[r²SCAN+rVV10] 1T-palladium disulfide: volume = 17.5 Å³ per atom [measured: PdS2 (Pbca): volume = 18.99 Å³/atom (diffraction)]
[PET-MAD-S 1.6 (machine-learned potential)] Cd1 S3 Se1 Zn3 (Amm2): shear modulus (Hill average) = 26.57 GPa, Young's modulus (Hill average) = 70.30 GPa, highest zone-centre vibration of the computed cell = 312.8 cm⁻¹, Poisson's ratio (Hill average) = 0.323, longitudinal speed of sound in a polycrystal = 4.689 km/s, transverse speed of sound in a polycrystal = 2.399 km/s
[HSE06] Al1 As2 Ga3 In1 Sb3 (Cm), under 3 GPa: theoretical band gap = 1.10 eV
[r2SCAN] VNi (P21/m), +1.6% uniaxial strain along [010]: volume = 11.7 Å³ per atom
[r2SCAN] Ti4TaWAl6 (C2/m): volume = 15.9 Å³ per atom
[PBEsol] Cs1 Hg2 Rb1 S4 Tl2 (P2), (001) plane strained biaxially by +1% (remark: without LO-TO splitting): top optical phonon = 351 cm⁻¹
[PBEsol+DMFT] Na2MnSnCl6 (R3), on the lattice of Na2MnSnBr6: largest lasting moment of a d shell in the paramagnet = 4.890 μB, largest instantaneous moment of a d shell = 4.901 μB
[LDA] Co3CuAl2 (P4mm), +1.5% biaxial strain in the (001) plane: density of states within about 0.2 eV of the Fermi level = 0.766 states/eV per atom, spin polarisation near the Fermi level = -33.68 %, largest spin moment on one atom = 1.252 μB
[HSE06] As1 Cd4 Cs1 P2 (P4/mmm), constrained to the CsMg4P2As lattice: theoretical smallest direct gap = 1.191 eV
[PBEsol] LaAu2Zn3 (P6/mmm), on the lattice of LaRh2Zn3: resistivity times mean free path, ρλ (along c) = 8.113 10⁻¹⁶ Ω m²
[PET-OMAD-S (machine-learned potential)] Ca1 Ge1 In1 (P3m1): shear modulus (Hill average) = 18.79 GPa, Young's modulus (Hill average) = 48.12 GPa, elastic constant C11 = 92.66 GPa, elastic constant C12 = 29.74 GPa, elastic constant C13 = 31.54 GPa, elastic constant C33 = 28.81 GPa
[TM] Al2 In2 N3 P1 (Pmm2): volume = 14.8 Å³ per atom